According to hybrid DFT (HSE06), Ru2C in Pnnm (on the lattice of Co2C) has a calculated band gap of 0.00 eV.

According to hybrid DFT (HSE06), Bi4SnS7 in P-3m1 (+1.2% uniaxial strain along [11-20]) has a calculated band gap of 1.05 eV.

According to HSE12s, wurtzite CdO has a calculated band gap of 1.41 eV. As measured, CdO (Fm-3m) has an optical gap of 2.1 eV (mostly optical values, may exceed electronic gap).

According to HISS, Cs2SeI4 in I4/mmm (on the lattice of Cs2TeI4) has a calculated band gap of 2.98 eV.

At the hybrid DFT (HSE06) level, MgBeGe2As4 in I-4 (on the lattice of MgBeGe2P4) shows a calculated band gap of 1.49 eV.

According to PBE0, tolovkite (IrSbS) has a calculated band gap of 3.06 eV.

At the DFT-PBEsol level, Al2NaS3I in Cm shows a calculated band gap of 2.31 eV.

At the PBE0 level, chalcopyrite ZnSiP2 in I-42d (at 2.5 GPa) shows a calculated band gap of 2.59 eV. When ZnSiP2 (I-42d) at ambient pressure is measured, the band gap is 2.07 eV (experimental pseudodirect gap quoted from Landolt-Börnstein).

At the HLE17 level, AlGaB2As4 in Pm shows a calculated band gap of 0.52 eV.

According to hybrid DFT (HSE06), AuZrGe2 in P4/nmm (on the lattice of ZrCuGe2) has a calculated band gap of 0.00 eV.

At the hybrid DFT (HSE06) level, SnTl2HgI4 in C2/m shows a calculated band gap of 2.34 eV.

According to MN15-L, Na2Se5 in C2/m has a calculated band gap of 0.98 eV.

At the hybrid DFT (HSE06) level, HgCd3MgS5 in R3m shows a calculated band gap of 1.66 eV.

At the DFT (r2SCAN) level, In4SeS3 in Cm (-0.5% biaxial strain in the (100) plane) shows a calculated band gap of 1.19 eV.

At the DFT-PBEsol level, SnSi5 in Cmc21 shows a calculated band gap of 0.17 eV.

At the rev-vdW-DF2 level, rock-salt ZrC in Fm-3m shows a calculated band gap of 0.00 eV.